Calculated properties

orthorhombic FePtPdNi (Pmmm), biaxial ε∥ = -2.4%, (001) plane / DFT (PBE) / magnetic moment per atom: 1.16 Bohr magnetons per atom
tetragonal HfTiN2 (P4/mmm) / DFT (PBEsol) / DOS near EF (about ±0.2 eV): 0.391 states/eV per atom / Fermi velocity averaged over the Fermi surface: 7.655 10⁵ m/s
rhombohedral CdRuPSb (R3m), in the unit cell of CdRuPAs / DFT (r2SCAN) / DOS near EF (about ±0.2 eV): 0.579 states/eV per atom / Fermi velocity averaged over the Fermi surface: 5.454 10⁵ m/s
hexagonal NbSeTe (P-6m2), P-6m2 ordering, 35% unlike pairs / DFT (LDA) (remark: doubtful: it includes the strain energy of another functional's geometry) / energy measured from that of the P-6m2 ordering with an unlike-pair fraction of 30%: -2.856 meV atom⁻¹
SnWO5 (Cm), +1.5% biaxial strain in the (001) plane, other dimensions held / DFT (r2SCAN) / me*: 1.69 m_e
CsCl-type LaZn (Pm-3m) / MS2 / atomic volume: 25.4 A^3/atom; vs measured: volume 26.37 Å³/atom (diffraction)
monoclinic Sn2Ge3Si3 (Cm) / DFT (PBEsol) / atomic volume: 24.4 A^3/atom
cubic Be2Ta (Fd-3m), under 3 GPa pressure / PET-OMAD-S (machine-learned potential) / lowest zone-center optical phonon frequency (negative if imaginary): 164.0 cm^-1
Cd6S2Se3Te (P31m) / DFT (PBEsol) / second-order elastic constant C13: 38.46 GPa / second-order elastic constant C33: 84.45 GPa / second-order elastic constant C44: 13.19 GPa
tetragonal Hf5Co4Ni (P4/mmm), +3% biaxial strain in (001), no Poisson relaxation / DFT (LDA) / magnetic moment per atom: 0.00 Bohr magnetons per atom
LiSiH3O3 (Pna21) / r2SCAN+D3(BJ) (remark: doubtful: it includes the strain energy of another functional's geometry) / formation energy from the elements: -1.45 eV/atom
tetragonal NiCuAl2 (P4/mmm) / DFT (r2SCAN) / DOS near EF (about ±0.2 eV): 0.229 states/eV per atom / Fermi velocity averaged over the Fermi surface: 9.268 10⁵ m/s
tetragonal CdZnTe2 (I-42d) / HSE06@PBE / computed bandgap: 1.52 eV
rhombohedral In3AlSb4 (R3m), +4.5% biaxial strain in (0001), no Poisson relaxation / DFT (PBEsol) / energy relative to the unstrained structure: 40.55 meV atom⁻¹ / mean in-plane stress σ∥ (positive = tensile): 3.917 GPa
In5AlP6 (P-4m2) / DFT (PBEsol) / formation energy from the elements: -0.26 eV/atom
hexagonal TiMo3N4 (P-6m2), biaxial ε∥ = +0.75%, (0001) plane / PET-OMat-S (machine-learned potential) / atomic volume: 10.1 A^3/atom
rhombohedral AuPO2 (R-3m) / DFT (PBEsol) / ⟨dNN⟩: 2.073 Å / lattice parameter a: 3.070 Å / unit cell dimension c: 18.90 Å / average nearest-neighbor distance at the 6-coordinate P site: 2.073 Å
tetragonal AlGe2TaO6 (P4/mmm) / DFT (PBEsol) / me*: 0.24 m_e
trigonal ZrSnCl6 (P-31m) / rev-vdW-DF2 / density: 2.894 g/cm³ / ⟨dNN⟩: 2.533 Å / lattice parameter a: 6.261 Å / unit cell dimension c: 7.142 Å / average nearest-neighbor distance at the 6-coordinate Sn site: 2.862 Å
monoclinic In6As5Sb (Pm), sheared by +3% between the [010] and [100] axes / PET-MAD-S 1.6 (machine-learned potential) / energy relative to the unstrained structure: 2.122 meV atom⁻¹ / shear component of the stress tensor: 0.783 GPa
monoclinic HfGe2Si3N8 (Pm), biaxial ε∥ = -0.8%, (100) plane / MACE-MPA-0 (machine-learned potential) / atomic volume: 12.0 A^3/atom
hexagonal WMoS2Se2 (P-6m2) / B3LYP / computed bandgap: 1.38 eV; vs measured: WMoS2Se2 (alloy, P63/mmc): optical gap 1.74 eV (nanostructure, UV-Vis absorbance)
rhombohedral Sn3Si7 (R3m), -2.4% biaxial strain in (0001), no Poisson relaxation / DFT (PBEsol) / lowest zone-center optical phonon frequency (negative if imaginary): 41.44 cm^-1
orthorhombic ReMoO6 (Cmmm) / RPBE+U / computed bandgap: 0.00 eV
Mg2Zn3O5 (R-3m), +2% uniaxial strain along [11-20] / PET-OMAD-S (machine-learned potential) / energy relative to the unstrained structure: 2.720 meV atom⁻¹ / uniaxial stress σ (positive in tension): 4.433 GPa
orthorhombic Sb7GaP4As4 (Pmm2) / DFT (PBE) / density: 5.662 g/cm³ / ⟨dNN⟩: 2.635 Å / lattice parameter a: 7.932 Å / b-axis lattice constant: 11.35 Å / unit cell dimension c: 4.385 Å / average nearest-neighbor distance at the 4-coordinate Sb site: 2.788 Å
orthorhombic Au2Ag2SnSb (Pmm2) / MACE-MPA-0 (machine-learned potential) / formation energy from the elements: -0.01 eV/atom
trigonal InAlB2N4 (P3m1), in the unit cell of GaAlB2N4 / rev-vdW-DF2 / ⟨dNN⟩: 1.708 Å / average nearest-neighbor distance at the 3-coordinate In site: 1.999 Å
NbVO5 (Cm), +0.8% biaxial strain in the (001) plane / DFT (PBEsol) / maximum first-shell Nb–neighbour separation r_max: 2.163 Å / strain component in the direction normal to (001): -0.712 %
MoVS4 (P-3m1), -1% uniaxial strain along [1-100] / PBE+D3(BJ) / DOS near EF (about ±0.4 eV): 0.279 states/eV per atom / spin polarization ratio near the Fermi energy: -16.61 % / largest local spin magnetic moment μ_spin: 0.701 μB / energy relative to the unstrained structure: 1.110 meV atom⁻¹ / uniaxial stress σ (positive in tension): -1.972 GPa
monoclinic Ni2Cu3Al3 (C2/m), biaxial ε∥ = +3%, (010) plane / DFT (r2SCAN) / DOS near EF (about ±0.2 eV): 0.321 states/eV per atom
SnSc2Te4 (R-3m) / rev-vdW-DF2 / atomic volume: 30.6 A^3/atom